WAlO4 [#12] by PBEsol (remark: without LO-TO splitting) → highest-frequency Γ mode without LO–TO splitting 874 1/cm
Zn3Cd2In2S8 [#22], (001)-plane biaxial strain: -2.4% by HSEsol (remark: without LO-TO splitting) → highest-frequency Γ mode without LO–TO splitting 351 1/cm
TiGe [#63], at the lattice parameters of ZrGe by HSE06 (remark: without LO-TO splitting) → highest-frequency Γ mode without LO–TO splitting 256 1/cm
GaMoO4F [#129], at 8 gigapascals by r²SCAN (remark: without LO-TO splitting) → highest-frequency Γ mode without LO–TO splitting 1035 1/cm
Na2BaSrBi2 [#115] by PET-OMAD-S (machine-learned potential) (remark: without LO-TO splitting) → highest-frequency Γ mode without LO–TO splitting 145 1/cm
CaMg2Bi2 [#164], (0001)-plane biaxial strain: -0.75% by PBEsol (remark: without LO-TO splitting) → highest-frequency Γ mode without LO–TO splitting 235 1/cm
ferroelectric LiNbO3 [R3c] by PBEsol (remark: without LO-TO splitting) → highest-frequency Γ mode without LO–TO splitting 876 1/cm; vs measured: LiNbO3 (R-3): highest zone-centre phonon 738 cm⁻¹ (powder, Raman scattering)
Sc3Ti3Ru2Al4 [I4/mmm], +6.75% shear strain between [100] and [001] by HSE06 (remark: without LO-TO splitting) → highest-frequency Γ mode without LO–TO splitting 378 1/cm